First-principles data

With SevenNet-0 (machine-learned potential), we obtain for monoclinic Pd3AuZn (space group C2/c, no. 15) a wavenumber of the lowest-lying optical phonon at the Brillouin zone centre (negative if imaginary) of 26.07 1/cm.
With PBEsol, we obtain for monoclinic MgZnGe4O10 (space group C2, no. 5) an electron band mass of 0.28 m_0.
Calculations on trigonal Hf2ZrSiC4 (space group P3m1, no. 156) with r2SCAN yield an a of 3.506 Å and a c-axis lattice parameter of 10.98 Å.
Calculations on hexagonal Zr6CuAs2 (space group P-62m, no. 189) with PET-OMAD-S (machine-learned potential) yield a G_Hill of 57.13 GPa, a VRH Young's modulus of 147.3 GPa, an elastic stiffness constant C11 of 194.8 GPa, an elastic stiffness constant C12 of 78.97 GPa, an elastic stiffness constant C13 of 86.91 GPa and an elastic stiffness constant C33 of 155.5 GPa.
With r2SCAN, we obtain for tetragonal MnAg3S4 (space group I-42m, no. 121) a net spin moment of 0.25 μ_B/atom.
With rev-vdW-DF2, we obtain for a sheet of orthorhombic Ge2SeTe (space group Pmc21, no. 26) (3 layers) (remark: doubtful: the cells may differ in a second way, such as a distortion that only some of them made, so their differences needn't come from the stated change) a cleavage energy Ecl of 0.45 J/m^2.
With PBEsol, we obtain for triclinic Cu3AgCd2Ge2S2Te6 (space group P1, no. 1) a computed VBM–CBM gap of 0.00 eV.
With r2SCAN+rVV10, we obtain for a Co-on-Ag substitution (site 2 of 2) in orthorhombic silver thiophosphate (space group Pmn21, no. 31) (1 in 12) a net μ_spin per cell of 2 μ_B and a largest local magnetic moment (spin contribution) of 1.811 μ_B.
With r2SCAN, we obtain for a Sn-on-Pt substitution in Cu3Au-type VPt3 (1 in 24) a DOS within ~0.4 eV of EF of 0.786 states/eV per atom, a near-EF spin polarization of 67.34 %, a net μ_spin per cell of 13.27 μ_B and a largest local magnetic moment (spin contribution) of 1.881 μ_B.
Calculations on a sheet of SiTe (space group Cmc21) (1 layer) with rVV10 yield an electron affinity χ of 4.29 eV.
Calculations on a Pb-on-Cr substitution in rhombohedral potassium chromium disulfide (space group R3m, no. 160) (1 in 7) with AM05 yield a net μ_spin per cell of 17 μ_B and a largest local magnetic moment (spin contribution) of 2.902 μ_B.
Calculations on Al4ZrTi2O12 (space group R-3) with rigid-ion Morse (force field) yield a G_Hill of 122.6 GPa, a VRH Young's modulus of 316.8 GPa, an elastic stiffness constant C11 of 428.1 GPa, an elastic stiffness constant C12 of 191.5 GPa, an elastic stiffness constant C13 of 160.2 GPa and an elastic stiffness constant C33 of 406.6 GPa.
Calculations on monoclinic CsMgTlTe2 (010) (space group C2/m, no. 12) (4.7 Å film) with r2SCAN (remark: doubtful: it includes the strain energy of another functional's geometry) yield a surface energy of 0.23 J/m^2.
Calculations on tetragonal TiTe4 (110) (space group P4/mcc, no. 124) (18.2 Å film) with PBEsol yield a DOS within ~0.2 eV of EF of 0.249 states/eV per atom.
With PBEsol+DMFT, we obtain for a neutral Ag vacancy in Sc2PdAg (space group Fm-3m) (32-atom cell) a largest long-lived d-shell local moment in the paramagnetic state of 0.003 μ_B and a largest unscreened (instantaneous) d-shell local moment of 0.749 μ_B.
As measured, ZnAs2 (P21/c) has a formation enthalpy of -41.8 kJ/mol (single crystal, 298.15 K). Calculations on ZnAs2 (space group P43212) with LDA (remark: doubtful: it includes the strain energy of another functional's geometry) yield an E_form of -0.08 eV/atom.
With DD-RSH-CAM, we obtain for a Pb-on-Si substitution in CdI2-type silicon disulfide (1 in 9) a computed maximum gap around the Fermi energy of 1.848 eV and a computed highest occupied to lowest unoccupied eigenvalue gap of 1.848 eV.
Calculations on a Cd-on-Ga substitution (site 4 of 4) in monoclinic InGa4Al3As8 (space group Pm, no. 6) (1 in 16) with PBEsol (remark: doubtful) yield a substitutional energy of 1.02 eV.
Calculations on orthorhombic YPdGa2 (space group Cmcm, no. 63) with PBEsol yield an E_form of -0.86 eV/atom.
Calculations on neutral antisite P on the As sublattice in monoclinic InAl3P3As (space group C2, no. 5) (48-atom cell, from the pure elements) with PBEsol yield a formation energy of -0.31 eV.
Calculations on a Cd-on-Au substitution in cubic Hf3Au2Al (space group Fd-3m, no. 227) (1 in 8) with r2SCAN yield a substitutional energy of 1.28 eV.
Calculations on tetragonal Cu8In (space group I4/mmm, no. 139) with PBEsol yield an elastic stiffness constant C33 of 185.4 GPa, an elastic stiffness constant C44 of 76.70 GPa, a Voigt-Reuss-Hill Poisson ratio ν_VRH of 0.355, a longitudinal sound velocity vl (polycrystalline) of 4.790 km s⁻¹, a shear sound speed (polycrystalline) of 2.271 km s⁻¹ and a Debye temperature (elastic) of 329.1 K.
Measurements on InGa4N5 (alloy, P63mc) find a band gap of 2.58 eV (film, 51 nm, band-edge photoluminescence peak). Calculations on triclinic InGa4N5 (space group P1, no. 1) with HSE06 yield a computed VBM–CBM gap of 2.23 eV.
With PBEsol, we obtain for the (10-11) surface of BaCa2Mg2Sn2 (space group R-3m) (8.7 Å film) a work function of 3.13 eV.